DFT (r2SCAN) run on LuHSe (P-6m2) finished: crystal density = 9.02 g/cm3, signed distance to the hull of all other phases (positive above) = 25 meV per atom, cohesive energy (E_coh) = 4.58 eV/atom
r2SCAN+rVV10 run on KBa4Bi3O (I4/mcm) finished: atomic volume = 37.5 Å³/atom [experimental value: volume 37.22 Å³/atom (293 K, diffraction)]
DFT (r2SCAN) run on CsBO2 (#36) finished: magnetic moment = 0.00 μ_B/atom
DFT (r2SCAN) run on Ga3BO6 (Pna21) finished: electron DOS mass = 0.35 m_e, minimum directional electron effective mass = 0.35 m_e, maximum directional electron effective mass = 0.36 m_e, energy separation to the next conduction band at the CBM = 2.16 eV, DOS effective mass md* for holes = 5.25 m_e, smallest principal effective mass of holes = 2.26 m_e
DFT (r2SCAN) run on NiSrBN (#129) finished: calculated band gap = 0.00 eV
DFT (r2SCAN) run on Ti2AcNaO6 (#38) finished: crystal density = 6.12 g/cm3, signed distance to the hull of all other phases (positive above) = -15 meV per atom, cohesive energy (E_coh) = 6.42 eV/atom
DFT (r2SCAN) run on K2MgC2O6 (#166) finished: ΔEf = -2.06 eV/atom
DFT (r2SCAN) run on Zn2Pt8Mg7Ge8 (#160) finished: crystal density = 9.08 g/cm3, signed distance to the hull of all other phases (positive above) = 49 meV per atom, cohesive energy (E_coh) = 4.21 eV/atom, DOS at EF = 0.39 per eV per atom
hybrid DFT (HSE06) run on MoTiNa2O6 (#148) finished: calculated direct band gap = 4.67 eV, crystal density = 3.90 g/cm3
DFT (r2SCAN) run on GaYC3 (#191) finished: atomic volume = 13.4 Å³/atom
a learned potential, harmonic, on a structure that the potential relaxed and DFT didn't run on Pb2KSbTe4 (#12) finished: MLIP-predicted lowest ω_opt(Γ) (< 0 if imaginary) = 24 cm⁻¹, ML-potential frequency of the top Gamma-point phonon excluding the LO shift = 146 cm⁻¹, minimum phonon frequency over cell-doubling q-points with a machine-learned interatomic potential (negative values denote imaginary frequencies) = 17 cm⁻¹, frequency of the most unstable phonon mode with a machine-learned interatomic potential (negative, or 0 if all modes are stable) = 0 cm⁻¹, MLIP maximum phonon frequency = 155 cm⁻¹, ⟨ωph⟩ (ML potential) = 81 cm⁻¹
LDA, for one domain at 0 K run on Sr2O4C (#38) finished: unsigned longitudinal piezoelectric modulus d in the c direction = 4.8 pC/N
r2SCAN+rVV10 run on Ca3SbI3 (#221) finished: crystal density = 4.09 g/cm3, signed distance to the hull of all other phases (positive above) = 19 meV per atom, cohesive energy (E_coh) = 3.62 eV/atom
r2SCAN+rVV10 run on SnICl (P21/c) finished: low-frequency dielectric constant = 21.2
hybrid DFT (HSE06) run on FeOCl-type ScOCl finished: atomic volume = 20.8 Å³/atom
r2SCAN+rVV10 run on TiCs2F6 (#225) finished: ΔEf = -3.58 eV/atom
isotropic Eliashberg theory in r2SCAN run on PbLa3N (#221) finished: r2SCAN-based critical temperature within the isotropic Migdal–Eliashberg formalism = 2.1 K
DFT (r2SCAN) run on Zr3RbC2O2 (#166) finished: magnetic moment = 0.00 μ_B/atom
r2SCAN, for the best-conducting or the mean polarisation run on Ru2TcY3 (#164) finished: Epl of the lowest plasmon mode (best-conducting or average polarization) = 11.62 eV
r2SCAN+rVV10 run on Pb3In10Te3 (#123) finished: spin polarization P of the electric current (P < 0 for minority spin) = 0.0 %, rms electron velocity at the Fermi level = 9.34 10⁵ m/s, ωp,min over all directions = 2.14 eV, resistivity–mean free path product = 19.0 10⁻¹⁶ Ω m², (ρλ)_min (best transport axis) = 13.9 10⁻¹⁶ Ω m², resistivity × electron MFP, worst axis = 69.1 10⁻¹⁶ Ω m²
r2SCAN fit to orders run on Li3MnCuAs2 (P63mc), transition: Néel finished: θCW (fit to energies of magnetic configurations) = -750 K
r2SCAN+rVV10 run on BiCa4AsI2 (#166) finished: ν (strongest Raman line) = 212 cm⁻¹, absolute Raman efficiency of the dominant line at wavenumbers greater than 50 cm⁻¹ = 3322.6 10⁻⁹ per cm and steradian, total Raman dS/dΩ (non-LO modes with ω > 50 cm⁻¹) = 4237.8 10⁻⁹ per cm and steradian, contribution of the strongest Raman mode to the total peak area above 50 cm⁻¹ (without longitudinal optical modes) = 78 %, highest zone-centre vibrational wavenumber excluding the longitudinal-optical (LO) shift = 223 cm⁻¹
PBEsol with the coupling to phonons run on La2AsI2 (#164) finished: electronic specific heat coefficient γ = 5.04 mJ/(mol K²)
DFT (r2SCAN) run on CaN8 (Im-3m) finished: pressure coefficient of the highest zone-center phonon frequency = 9.09 cm⁻¹ per GPa, mode Grüneisen parameter of the highest-frequency zone-center phonon = 0.13, pressure coefficient of the highest-frequency Raman mode = 9.09 cm⁻¹ per GPa, minimum Grüneisen parameter of zone-center modes above 50 cm⁻¹ = -1.97, bulk modulus B under hydrostatic conditions = 32 GPa, highest zone-centre vibrational wavenumber excluding the longitudinal-optical (LO) shift = 2229 cm⁻¹